Simulation summary

According to DFT (r2SCAN), orthorhombic red lead (Pb<sub>3</sub>O<sub>4</sub>) (Pbam, #55) (under biaxial strain of -0.75% in the (100) plane) has a mean atomic volume of 16.9 A^3/atom. As measured, unstrained Pb3O4 (P42/mbc) has a volume of 18.20 Å³/atom (293 K, diffraction).
According to HSEsol, tetragonal VNbRh<sub>6</sub> (P4/mmm, #123) has a mean atomic volume of 13.4 A^3/atom.
According to PET-OMat-S (machine-learned potential), tetragonal AgCu<sub>2</sub>Sn (P4mm, #99) has a mean atomic volume of 16.7 A^3/atom.
According to HSEsol+SOC, monoclinic Li<sub>2</sub>BaCdSb<sub>2</sub> (C2/m, #12) (remark: doubtful: this method may have relaxed the cell to another structure than the given one) has a mean atomic volume of 25.5 A^3/atom.
According to PET-OMat-S (machine-learned potential), orthorhombic germanium disulfide (GeS<sub>2</sub>) (Pnnm, #58) has a mean atomic volume of 22.7 A^3/atom. In the lab, GeS2 (I-42d) shows a volume of 22.88 Å³/atom (diffraction).
According to revPBE0, orthorhombic BeHgMgTe<sub>3</sub> (Imm2, #44) has a mean atomic volume of 30.6 A^3/atom.
According to DFT (r2SCAN), tetragonal Cu<sub>3</sub>Al (I4/mmm, #139) has a mean atomic volume of 12.1 A^3/atom.
At the DFT (r2SCAN) level, tetragonal Ti<sub>2</sub>WNi (P4/mmm, #123) shows a mean atomic volume of 14.7 A^3/atom.
At the DFT (r2SCAN) level, monoclinic Cu<sub>2</sub>CdGeSe<sub>3</sub>Te (Cm, #8) (-1% uniaxial deformation along [010]) shows a mean atomic volume of 24.3 A^3/atom.
At the hybrid DFT (HSE06) level, tetragonal TaW<sub>5</sub>Nb<sub>2</sub> (I4/mmm, #139) shows a mean atomic volume of 16.4 A^3/atom.
At the DFT (LDA) level, orthorhombic ZrAl (Pnma, #62) shows a mean atomic volume of 18.6 A^3/atom.
At the DFT-PBEsol level, cubic iron monosilicide (FeSi) (Pm-3m, #221) (under biaxial strain of +1% in the (001) plane) shows a mean atomic volume of 10.3 A^3/atom.
According to MS-B86bl, hexagonal Ti<sub>4</sub>CuInC<sub>2</sub> (P-6m2, #187) has a mean atomic volume of 14.0 A^3/atom.
At the DFT (r2SCAN) level, orthorhombic VIr (Pmma, #51) shows a mean atomic volume of 13.7 A^3/atom. In experiments on VIr (P4/mmm), the volume is 14.00 Å³/atom (diffraction).
According to HSEsol, monoclinic Ru<sub>2</sub>CoNi<sub>2</sub> (C2/m, #12) (remark: doubtful: the cell isn't fully relaxed) has a mean atomic volume of 12.4 A^3/atom.
At the r2SCAN+rVV10 level, trigonal SnNbS<sub>3</sub>Se (P3m1, #156) shows a mean atomic volume of 22.0 A^3/atom.
According to rVV10, Zn2SiGeSe6 (R3) (+1.5% uniaxial strain along [0001]) has a mean atomic volume of 23.4 A^3/atom.
According to DFT-PBEsol, rhombohedral ordered ZnS<sub>0.4</sub>Se<sub>0.2</sub>Te<sub>0.4</sub> (R3m, #160) has a mean atomic volume of 23.2 A^3/atom.
According to MACE-MPA-0 (machine-learned potential), CuPtAl2 (Pmmm) (remark: doubtful: it relaxed to a cell whose proportions differ from the given one's by over 8%) has a mean atomic volume of 13.9 A^3/atom.
At the PET-OMAD-S (machine-learned potential) level, orthorhombic Nb<sub>5</sub>Zn (Cmmm, #65) shows a mean atomic volume of 16.9 A^3/atom.
At the DFT (r2SCAN) level, orthorhombic ordered Mg<sub>0.25</sub>Cd<sub>0.75</sub>Se<sub>0.25</sub>Te<sub>0.75</sub> (Pmm2, #25) (+2% uniaxial deformation along [010]) shows a mean atomic volume of 33.2 A^3/atom.
At the HSE12s level, MgPtGa3 (I4mm) shows a mean atomic volume of 17.9 A^3/atom.
At the DFT-PBEsol level, SrCaLi2P2 (P-3m1) shows a mean atomic volume of 20.0 A^3/atom.
At the DFT (LDA) level, L12 TiCo<sub>3</sub> (under biaxial strain of -2.4% in the (111) plane) shows a mean atomic volume of 10.2 A^3/atom. Experimentally, unstrained TiCo3 (Pm-3m) has a volume of 11.38 Å³/atom (diffraction).